Simulation summary

rock-salt ZrC
functional: GGA-PBE
electronic density of states near the Fermi level (within about 0.2 eV): 0.153 states/eV per atom
average Fermi velocity: 5.581 10⁵ m/s

A15 V3Pt
functional: LAK
electronic density of states near the Fermi level (within about 0.2 eV): 1.288 states/eV per atom

Ta3HfC4 (P4/mmm)
functional: GGA-PBE
electronic density of states near the Fermi level (within about 0.2 eV): 0.307 states/eV per atom

beta-LiAl (Fd-3m), +1% uniaxial strain along [110]
functional: LDA
electronic density of states near the Fermi level (within about 0.2 eV): 0.172 states/eV per atom
average Fermi velocity: 5.518 10⁵ m/s
E_strain: 0.439 meV atom⁻¹
uniaxial stress σ (positive in tension): 0.932 GPa

hcp Li (P63/mmc), uniaxial [0001] strain of -3%
functional: GGA-PBE
electronic density of states near the Fermi level (within about 0.2 eV): 0.481 states/eV per atom
average Fermi velocity: 7.668 10⁵ m/s
direction-averaged Drude plasma frequency: 6.563 eV
intraband plasma frequency ωp (E ∥ ab): 6.449 eV
c-axis Drude plasma frequency: 6.785 eV
(ρλ)_avg over directions: 9.598 10⁻¹⁶ Ω m²
experimental value: unstrained Li (Im-3m): plasma energy = 6.4 eV (by fitting optical data), plasma energy = 6.4 eV (Drude fit to optical data)

Hf2TiN3 (P-3m1), cell parameters taken from Hf2TiC3
functional: vdW-DF-cx
electronic density of states near the Fermi level (within about 0.2 eV): 0.374 states/eV per atom

ZrTaGe2 (P4/mmm)
functional: r²SCAN
electronic density of states near the Fermi level (within about 0.2 eV): 0.497 states/eV per atom
average Fermi velocity: 4.896 10⁵ m/s
Hill-averaged shear modulus GH: 66.55 GPa
VRH Young's modulus: 171.9 GPa
C11: 220.9 GPa
C12: 145.5 GPa

β-W-type Nb3In
functional: SCAN
electronic density of states near the Fermi level (within about 0.2 eV): 1.440 states/eV per atom

AgCu2Sb (P-6m2)
functional: GGA-PBE
electronic density of states near the Fermi level (within about 0.2 eV): 0.477 states/eV per atom
average Fermi velocity: 8.171 10⁵ m/s

LaH (P63/mmc)
functional: LDA
electronic density of states near the Fermi level (within about 0.2 eV): 0.666 states/eV per atom
average Fermi velocity: 3.400 10⁵ m/s

TiNbCN (R3m)
functional: LDA
electronic density of states near the Fermi level (within about 0.2 eV): 0.334 states/eV per atom
average Fermi velocity: 6.509 10⁵ m/s

Hf2Ge (I4/mcm), external pressure of 6 GPa
functional: GGA-PBE
electronic density of states near the Fermi level (within about 0.2 eV): 0.378 states/eV per atom

RuCoSi2 (P4/mmm)
functional: GGA-PBEsol
electronic density of states near the Fermi level (within about 0.2 eV): 0.456 states/eV per atom
average Fermi velocity: 3.889 10⁵ m/s
Hill-averaged shear modulus GH: 89.84 GPa
VRH Young's modulus: 241.3 GPa
C11: 392.7 GPa
C12: 203.8 GPa

TiRhAl2 (P3m1)
functional: PW91
electronic density of states near the Fermi level (within about 0.2 eV): 0.954 states/eV per atom
average Fermi velocity: 2.073 10⁵ m/s

rock-salt ScS
functional: GGA-PBEsol
electronic density of states near the Fermi level (within about 0.2 eV): 0.505 states/eV per atom
average Fermi velocity: 7.534 10⁵ m/s
direction-averaged Drude plasma frequency: 6.809 eV
(ρλ)_avg over directions: 8.456 10⁻¹⁶ Ω m²

HfNbSi (P3m1), cell parameters taken from HfMoSi
functional: LDA
electronic density of states near the Fermi level (within about 0.2 eV): 0.563 states/eV per atom
average Fermi velocity: 4.912 10⁵ m/s